Simulation summary

rhombohedral Mg₂AlGa₃O₈ (R3̄m), +1.5% shear strain between [11-20] and [1-100] by r2SCAN+D4 → average ε∞ 3.300, n∞ (orientational average) 1.817
tetragonal MgCu₂GeTe₄ (I4̄2m), +4.5% biaxial strain in the (001) plane by PBEsol+D3(BJ) → mean atomic volume 27 Å^3/atom
tetragonal YTa₂Ni₂ (I4/mmm) by MACE-MPA-0 (machine-learned potential) → mean atomic volume 18 Å^3/atom
monoclinic Pb₄CdTe₂Se₃ (Cm) by GFN1-xTB (tight binding) → max. Γ phonon freq. (computed cell) 168.2 1/cm
TiTe3 (P21/m) by r2SCAN+D3(BJ) → mean atomic volume 27 Å^3/atom
cubic MgGa₃ (Pm3̄m) by DFT (PBEsol) → electronic DOS in a window of about ±0.2 eV centered on the Fermi energy 0.352 states/eV per atom, direction-averaged ωp 9.634 eV, ρ0λ averaged over transport directions 7.438 10⁻¹⁶ Ω m²
Pt3Ge2 (P-3m1) by optB88-vdW → formation energy -0.3 eV/atom
L12 Fe₃Ga, +2% biaxial strain in the (001) plane by PET-OMat-S (machine-learned potential) → lowest optical phonon frequency at Γ (imaginary shown as negative) 170.5 1/cm
rhombohedral Ba₂BiTaO₆ (R3̄), -2% biaxial strain in the (10-10) plane by HISS (remark: doubtful: the cells may differ in a second way, such as a distortion that only some of them made, so their differences needn't come from the stated change) → calculated electronic band gap 3.8 eV; vs expt.: Ba2BiTaO6 (R-3): band gap = 3.2 eV (film, 40 nm, optical absorption)
Hf3Te5Se (R3), on the lattice of Ti3Te5Se by r2SCAN+rVV10 (remark: without LO-TO splitting) → highest-frequency Γ mode without LO–TO splitting 211 1/cm
monoclinic SrBi₂O₄ (C2/m), +2% uniaxial strain along [001], other dimensions held by r2SCAN+D3(BJ) → lowest optical phonon frequency at Γ (imaginary shown as negative) 34.82 1/cm
tetragonal BaMgO₂ (P4/nmm) by MACE-MPA-0 (machine-learned potential) → lowest optical phonon frequency at Γ (imaginary shown as negative) 75.73 1/cm